Calculations on trigonal Al₂BAs₃ (space group P3m1) with CHGNet 0.3.0 (machine-learned potential) yield an elastic modulus C44 of 10.21 GPa, a Voigt-Reuss-Hill Poisson ratio ν_VRH of 0.410, an empirically estimated Vickers hardness of 1.836 GPa, a polycrystalline longitudinal sound velocity of 4.439 km s⁻¹, a polycrystalline shear wave velocity of 1.735 km s⁻¹ and a θ_D from the mean sound velocity of 216.3 K.

As measured, Pd (Fm-3m) has a C44 of 71 GPa (single crystal), a Poisson's ratio of 0.393 (polycrystal, 291 K, cast), a longitudinal speed of sound of 4540 m/s (fcc, 293 K), a transverse speed of sound of 1.958 km/s (298 K, quasi-isotropic) and a Debye temperature of 275 K (from elastic constants, elastic constants extrapolated to 0 K). With r2SCAN meta-GGA, we obtain for palladium an elastic modulus C44 of 64.83 GPa, a Voigt-Reuss-Hill Poisson ratio ν_VRH of 0.393, a polycrystalline longitudinal sound velocity of 4.517 km s⁻¹, a polycrystalline shear wave velocity of 1.900 km s⁻¹ and a θ_D from the mean sound velocity of 259.8 K.

Calculations on Nb2FePt3 (space group R-3m) with MACE-MPA-0 (machine-learned potential) (remark: not the ground state) yield an elastic modulus C44 of 97.30 GPa, a Voigt-Reuss-Hill Poisson ratio ν_VRH of 0.283, a polycrystalline longitudinal sound velocity of 4.973 km s⁻¹, a polycrystalline shear wave velocity of 2.734 km s⁻¹ and a θ_D from the mean sound velocity of 360.1 K.

With PET-OMAD-S (machine-learned potential), we obtain for tetragonal Ca₆PBiCl₆ (space group P4/mmm) an elastic modulus C44 of 17.46 GPa, a Voigt-Reuss-Hill Poisson ratio ν_VRH of 0.236, a polycrystalline longitudinal sound velocity of 4.847 km s⁻¹, a polycrystalline shear wave velocity of 2.849 km s⁻¹ and a θ_D from the mean sound velocity of 311.0 K.

With Stillinger-Weber (force field), we obtain for trigonal ordered Cd₀.₂₅Hg₀.₂₅Zn₀.₅Se (space group P3m1) an elastic modulus C44 of 21.46 GPa.

Calculations on rhombohedral CsGeCl3 (space group R3m) (on the lattice of CsGeBr3) with MACE-MPA-0 (machine-learned potential) yield an elastic modulus C44 of 4.25 GPa, a Voigt-Reuss-Hill Poisson ratio ν_VRH of 0.237, a polycrystalline longitudinal sound velocity of 1.931 km s⁻¹, a polycrystalline shear wave velocity of 1.134 km s⁻¹ and a θ_D from the mean sound velocity of 110.5 K.

Calculations on cubic AgRu₂Ta (space group Fm3̄m) with GGA-PBE yield an elastic modulus C44 of 126.7 GPa and a Voigt-Reuss-Hill Poisson ratio ν_VRH of 0.374.

With PET-OMat-S (machine-learned potential), we obtain for tetragonal NbWC₂ (space group P4/mmm) an elastic modulus C44 of 126.0 GPa, a Voigt-Reuss-Hill Poisson ratio ν_VRH of 0.280, a polycrystalline longitudinal sound velocity of 6.828 km s⁻¹, a polycrystalline shear wave velocity of 3.776 km s⁻¹ and a θ_D from the mean sound velocity of 564.3 K.